crystal & symmetry & system & method & remark & result & observed \\
\hline
wurtzite zinc monoselenide & P6₃mc & - & PET-OMAD-S+D3(BJ) (machine-learned potential) & - & average volume per atom 22 Å³ per atom & volume = 22.39 Å³/atom (diffraction) \\
Lu₄O (lutetium oxide) & Pm-3m & - & HSE & - & lowest zone-centre optic mode frequency (negative when imaginary) 97.94 cm-1 & - \\
Mo3Rh & P63/mmc & on the lattice of Ru3Rh & HSE & - & computed energy gap 0.0 eV & - \\
Sc-Hf-Zr compound ScHfZr₃ & Cm & +2.4% (001) biaxial strain & HSE & without LO-TO splitting & highest Γ-point phonon frequency 186 cm-1 & - \\
LiGaS₂ (lithium gallium disulfide) & P-4m2 & - & PET-MAD-S 1.6+D3(BJ) (machine-learned potential) & without LO-TO splitting & highest Γ-point phonon frequency 421 cm-1 & - \\
ZrMoN (zirconium molybdenum nitride) & P4/nmm & - & r²SCAN & - & lattice parameter a 3.217 Å; lattice constant c 7.805 Å; D_calc 8.273 g cm⁻³; mean nearest-neighbour distance 2.221 Å; minimum first-shell distance around Mo 2.194 Å; distance from Mo to its farthest first-shell neighbor 2.194 Å & - \\
BaSiO3 & R-3m & +1.2% biaxial strain in the (11-20) plane & PET-OMat-S (machine-learned potential) & - & E_strained − E_unstrained 3.279 meV/atom; half-trace of the in-plane stress tensor (compression negative) 3.497 GPa & - \\
Mn₃Co₄Ge (manganese cobalt germanide) & I4/mmm & +1.6% (100) biaxial strain & HISS & - & computed energy gap 0.0 eV & - \\
Cd₂Mg₂Se₂TeS & P1 & - & r2SCAN+D4 & - & maximum zone-centre phonon frequency ω_max of the modelled cell 329.0 cm-1; excess enthalpy over a mechanical mixture of Cc MgCdSeTe and Cc MgCdSeS 11.43 meV/atom & - \\
ordered Ge₀.₂₅Si₀.₇₅ & Pmmn & - & GGA-PBEsol & - & average volume per atom 21 Å³ per atom & - \\
Hf-Pd-Ni-Al compound HfPdNiAl & P6₃mc & - & HSE & - & formation energy -0.8 eV per atom & - \\
CsTlO₂ (cesium thallium oxide) & R-3m & - & r²SCAN & - & lattice parameter a 3.551 Å; lattice constant c 20.11 Å; D_calc 8.373 g cm⁻³; mean nearest-neighbour distance 2.515 Å; minimum first-shell distance around Tl 2.350 Å; distance from Tl to its farthest first-shell neighbor 2.350 Å & a = 3.39, c = 20.8 Å (α-NaFeO2 type) \\
In₃NPAs & Cm & - & HSE & - & computed energy gap 0.0 eV & - \\
Rb₂LiYI₆ (rubidium lithium yttrium iodide) & Fm-3m & - & LDA (VWN) & - & computed minimum direct band gap 2.881 eV & - \\
Ag-Ca-Bi compound Ag₄CaBi₂ & R-3m & - & GGA-PBEsol & - & electronic DOS in a window of about ±0.2 eV centered on the Fermi energy 0.193 states/eV per atom; single-crystal elastic constant C11 114.5 GPa; single-crystal elastic constant C12 53.72 GPa; single-crystal elastic constant C13 36.73 GPa; single-crystal elastic constant C33 69.41 GPa; single-crystal elastic constant C44 4.95 GPa & - \\
CoIrSi4 & R-3m & - & r²SCAN & - & D_calc 7.277 g cm⁻³; mean nearest-neighbour distance 2.312 Å; lattice parameter a 3.854 Å; lattice constant c 19.35 Å; mean distance between the iridium site and the 8 closest atoms 2.445 Å & - \\
LaFe₂Si (lanthanum iron silicide) & C2/m & - & HSE & - & magnetic moment per atom 1.1 μB per atom & - \\
CaLa₂PtN (calcium lanthanum platinum nitride) & P4/mmm & - & r²SCAN & - & lowest zone-centre optic mode frequency (negative when imaginary) -27.68 cm-1 & - \\
CsNaHgF₆ (cesium sodium mercury fluoride) & P3m1 & - & HSE & without LO-TO splitting & highest Γ-point phonon frequency 471 cm-1 & - \\
B₃N₂P & R32 & - & rev-vdW-DF2 & - & average volume per atom 12 Å³ per atom & - \\
Ga₂In₂SSe₃ & Pm & -2% (001) biaxial strain & DD-r2SCANH & - & computed minimum direct band gap 2.247 eV & - \\
GaAl7Sb8 & P3m1 & - & r²SCAN & - & lattice parameter a 4.351 Å; lattice constant c 28.68 Å; D_calc 4.353 g cm⁻³; mean nearest-neighbour distance 2.670 Å & - \\
Au₂BaSiTe₃Se & P1 & - & r2SCAN+D3(BJ)-ATM & - & hole effective mass (harmonic mean over directions) 0.468 mₑ & - \\
Al3P2As & Imm2 & at 3 GPa & GGA-PBEsol & without LO-TO splitting & highest Γ-point phonon frequency 451 cm-1 & - \\
PbCs₂ClBr₅ & I4mm & - & r²SCAN & - & me* 0.34 mₑ & - \\
ZnO (zinc monoxide) & F-43m & -2.4% axial strain in the [001] direction & rSCAN & - & average volume per atom 12 Å³ per atom & unstrained ZnO (P63mc): volume = 11.90 Å³/atom (293 K, diffraction) \\
La4Au2O & I4/mmm & - & GGA-PBEsol & - & D_calc 8.800 g cm⁻³; mean nearest-neighbour distance 2.652 Å; lattice parameter a 4.905 Å; lattice constant c 15.14 Å; mean distance between the gold site and the 5 closest atoms 3.086 Å & - \\
Hg2CdSeTe2 & Cm & - & r2SCAN+rVV10 & - & average volume per atom 33 Å³ per atom & - \\
anti-La2O3-type trimagnesium dinitride & - & - & r²SCAN & - & D_calc 2.946 g cm⁻³; mean nearest-neighbour distance 2.118 Å; lattice parameter a 3.413 Å; lattice constant c 5.640 Å; mean first-shell distance ⟨R⟩ for the Mg site 2.226 Å & Mg3N2 (Ia-3): density = 2.7 g/cm³ \\
VS (vanadium(II) sulfide) & P-6m2 & using the TiS cell parameters & r²SCAN & - & bulk resistivity × MFP, basal plane 12.42 10⁻¹⁶ Ω m²; ρ0λ along c 7.152 10⁻¹⁶ Ω m² & - \\
NbCo2 & Immm & - & RPA@PBEsol & doubtful: it includes the strain energy of another functional's geometry & formation energy 0.1 eV per atom & NbCo2 (Fd-3m): formation enthalpy = -13.7 kcal/mol (298 K) \\
CdCaOSe & P6₃mc & - & MS1 & - & formation energy -1.7 eV per atom & - \\